Calculated properties

* Zr-Ta-Mo compound ZrTa2Mo [Fm-3m]: r2SCAN+rVV10 average volume per atom 18.0 Å³/atom
* LiAuBi [F-43m]: r²SCAN average volume per atom 23.3 Å³/atom
* ZrTaCN [P4/mmm]: r²SCAN average volume per atom 11.7 Å³/atom
* RbWO3F [Cm]: r²SCAN average volume per atom 16.0 Å³/atom
* Mo2PdAl2B2 [Cmmm]: GGA-PBEsol average volume per atom 11.8 Å³/atom
* Y2BiPo [R-3m]: r2SCAN+rVV10 average volume per atom 31.3 Å³/atom
* Zr6TcAs2 [P-62m]: r²SCAN average volume per atom 19.9 Å³/atom
* 2H-MoSe2 [P6_3/mmc]: r2SCAN+D4 average volume per atom 21.0 Å³/atom
* MoCo2Al2Ge3 [P-1]: r²SCAN average volume per atom 14.2 Å³/atom
* Li2TbN2 (lithium terbium nitride) [I4/mmm]: r²SCAN average volume per atom 10.3 Å³/atom
* KZnSb (potassium zinc antimonide) [P6_3/mmc]: r2SCAN+rVV10 average volume per atom 30.4 Å³/atom; vs experiment: volume 31.24 Å³/atom (diffraction)
* BS [P-3m1]: r2SCAN+rVV10 average volume per atom 13.9 Å³/atom
* WTeO5 [P21]: r2SCAN+rVV10 average volume per atom 14.6 Å³/atom
* Na2TiO3 [C2/m]: HSE average volume per atom 11.1 Å³/atom
* Li2TiWO6 (lithium titanium tungsten oxide) [Pc]: r²SCAN average volume per atom 10.4 Å³/atom
* NaAl(AsO4)F [C2/c]: r²SCAN average volume per atom 11.1 Å³/atom; vs experiment: volume 10.93 Å³/atom (diffraction)
* Li6Ba2Al [P-3m1]: r²SCAN average volume per atom 30.6 Å³/atom
* LiPbP (lithium lead phosphide) [P6_3mc]: r²SCAN average volume per atom 23.4 Å³/atom
* BaCdAlH [P4/nmm]: rev-vdW-DF2 average volume per atom 23.5 Å³/atom
* K2MgSe2 (potassium magnesium selenide) [Ibam]: r2SCAN+rVV10 average volume per atom 30.4 Å³/atom
* Na4TiSe4 (sodium titanium selenide) [Pnma]: r2SCAN+rVV10 average volume per atom 25.2 Å³/atom; vs experiment: Na4TiSe4 (C2/c): volume 25.60 Å³/atom (diffraction)
* KPd2Te3 (potassium palladium telluride) [R-3m]: r2SCAN+rVV10 average volume per atom 29.2 Å³/atom
* NbAs (niobium arsenide) [P-6m2]: r²SCAN average volume per atom 17.6 Å³/atom; vs experiment: NbAs (I41md): volume 17.39 Å³/atom (diffraction)
* Sn2WO5 (tin tungsten oxide) [C2/m]: r²SCAN average volume per atom 16.7 Å³/atom